First-principles data

Zn2SSe (space group P-4m2)
functional: PBE0@PBE
calculated smallest direct gap: 3.256 eV

HfSiO$_{4}$ (space group Cmmm)
functional: hybrid DFT (HSE06)
calculated smallest direct gap: 3.411 eV

In$_{2}$AlP$_{2}$Sb (space group Imm2), +1% [001] uniaxial strain
functional: PBE0@PBE
calculated smallest direct gap: 1.554 eV

CsFeS$_{2}$ (space group Immm), +1.5% [010] uniaxial strain
functional: PBE0
calculated smallest direct gap: 3.615 eV
largest spin moment on one atom: 3.575 μB

ordered Mg$_{0.5}$Zn$_{0.5}$O (space group I4$_{1}$/amd)
functional: DFT-PBE
calculated smallest direct gap: 3.181 eV
experiment: Mg0.5Zn0.5O (alloy, P63mc): band gap 4.5 eV (film)

MoSeTe (space group P-6m2), (0001)-plane biaxial strain: +0.5%
functional: hybrid DFT (HSE06)
calculated smallest direct gap: 0.996 eV

CaO
functional: GW (G0W0@PBE)
calculated smallest direct gap: 6.151 eV
experiment: smallest direct gap 6.88 eV (NaCl type, single crystal, 2 K, direct gap at X point)

MgSiN$_{2}$ (space group P3m1), under an applied pressure of 12 GPa
functional: GW (G0W0@PBE)
calculated smallest direct gap: 3.633 eV
experiment: MgSiN2 (Pna21): smallest direct gap 6.35 eV (film, optical transmittance)